Calculated properties

| Compound | Space group | Functional | Volume [Å^3/atom] | measured |
|---|---|---|---|---|
| NaVMoO6 | P1 | r²SCAN+rVV10 | 11.9 | - |
| YMnTe4 | P4/nmm | r²SCAN+rVV10 | 30.7 | - |
| AcCrS3 | Pnma | DFT-HSE06 | 21.5 | - |
| Mg2OS | Pmmn | DFT-r2SCAN | 13.9 | - |
| V6Cr6Ge3Si | Pa-3 | DFT-r2SCAN | 12.4 | - |
| K2Hg2Cd4Te7 | P4_2nm | DFT-HSE06 | 36.5 | - |
| RbBaTiNbO6 | P4mm | r²SCAN+rVV10 | 13.2 | - |
| Ti3Sn2O8 | R-3m | DFT-r2SCAN | 16.0 | - |
| GaAs | - | r²SCAN+rVV10 | 22.5 | volume = 22.59 Å³/atom (diffraction) |
| BiRuIrTeSe2 | Pc | optB86b-vdW | 20.7 | - |
| LiMg3Pd3GeSb2 | Imm2 | r²SCAN+rVV10 | 18.3 | - |
| NbAu4 | I4/m | DFT-r2SCAN | 17.5 | - |
| CsAgTe | C2/m | r²SCAN+rVV10 | 37.7 | - |
| ordered Mg0.125Cd0.875Te2 | P-1 | r²SCAN+rVV10 | 30.6 | - |
| Zn2Be3Si5N10 | Pna21 | DFT-HSE06 | 9.1 | - |
| Au3TaSe4 | P-43m | r²SCAN+rVV10 | 27.2 | - |